Computed values

orthorhombic WMo₂Si₆ [C222] / hybrid DFT (HSE06) (remark: doubtful: the step to a band edge, which was taken from another method's bands, may not hold here) / theoretical band gap 0.42 eV
monoclinic MnBr₂ [C2/m], +1.6% (001) biaxial strain, out-of-plane dimension fixed / DFT (LDA) / theoretical band gap 1.91 eV [experimental value: MnBr2 (P-3m1): band gap = 4.4 eV (film, 1 layer, 1.7 K, scanning tunnelling spectroscopy)]
LiI [Fm-3m] / GW (G₀W₀@PBE) / theoretical band gap 6.12 eV [experimental value: band gap = 5.9 eV]
hexagonal MgS [P6₃mc] / HSE06@PBE / theoretical band gap 4.49 eV
YAgTe2 [P-421m], +1% uniaxial strain along [110] / DFT (PBE) / theoretical band gap 0.88 eV
monoclinic ZrI₄ [P2/c] / HSE06@PBE / theoretical band gap 2.83 eV
trigonal Mg₃Cd₃S₅Se [P3m1] / DFT (PBEsol) / theoretical band gap 0.56 eV
GaAlAsSb [Pmm2] / DFT (LDA) (remark: doubtful: the gap is so narrow that the bands may be crossed or inverted) / theoretical band gap 0.06 eV
orthorhombic SnCdSeTe [Pmm2], fixed PbCdSeTe cell / PBE+D3(BJ) (remark: doubtful: the gap is so narrow that the bands may be crossed or inverted) / theoretical band gap 0.07 eV
tetragonal Ga₃As₂Sb [I4̄m2], fixed In₃As₂Sb cell / DFT (r2SCAN) / theoretical band gap 0.00 eV
trigonal GeSn₂C₃ [P3m1], under 2 GPa / rev-vdW-DF2 / theoretical band gap 0.00 eV
alpha-cristobalite-like CO₂ / DFT (r2SCAN) / theoretical band gap 7.36 eV
YAlO3 [R32] / DFT (LDA) / theoretical band gap 4.01 eV
1T-HfS2 [P-3m1], -1% uniaxial strain along [1-100] / DFT (LDA) / theoretical band gap 0.69 eV [experimental value: unstrained HfS2 (P-3m1): band gap = 1.9 eV]
WMoO4 [Cm], at 1 GPa / DFT (LDA) / theoretical band gap 0.77 eV
monoclinic InGa₅Se₆ [Cm] / HSE06@PBE / theoretical band gap 1.52 eV